Crystal & Space group & System & Theory & Result & lab value \\
\hline
intermetallic TiPt4 & R-3m, no. 166 & - & r2SCAN+rVV10 & DOS within ~0.4 eV of E_F 0.984 states/eV per atom & - \\
Ga2S2Te & I41md & - & PET-OMat-S (machine-learned potential) & heat of formation -0.57 eV per atom & - \\
intermetallic RhPtAg & P2/m, no. 10 & 1/1 superlattice & revTPSS & heat of formation 0.09 eV per atom & - \\
TaNbS4 (tantalum niobium sulfide) & P-6m2, no. 187 & 3/3 superlattice & HSE06+D3(BJ) & calculated band gap 0.00 eV & - \\
LiAgP2 (lithium silver phosphide) & Cc, no. 9 & - & DFT-PBEsol & V/N 17.0 Å^3/atom & - \\
SrO (strontium oxide) & P63/mmc, no. 194 & - & DFT (LDA) & V/N 16.1 Å^3/atom & SrO (Fm-3m): volume = 14.99 Å³/atom (diffraction) \\
GaSe (gallium selenide) & - & 2D sheet, bilayer, parallel stacking, Se over Se & HSE06+D3 & CBM depth below vacuum 3.59 eV & - \\
Hf2Ga & I4/mcm & - & DFT-r2SCAN & index of refraction at 589 nm 2.790; 193 nm extinction coefficient 2.209 & - \\
LaLuO3 (lanthanum lutetium oxide) & P2/m, no. 10 & 1/1 superlattice & DFT-PBEsol & V/N 14.4 Å^3/atom & - \\
YLuTa2S8 & P2/m & 1 + 1 superlattice & SevenNet-0+D3(BJ) (machine-learned potential) & B_0 34 GPa & - \\
intermetallic Pt3Au & Pm-3m, no. 221 & - & vdW-DF-cx & V/N 15.7 Å^3/atom & - \\
ReMoB2 (rhenium molybdenum boride) & P2/c, no. 13 & 2/2 superlattice & DFT-r2SCAN & V/N 10.1 Å^3/atom & - \\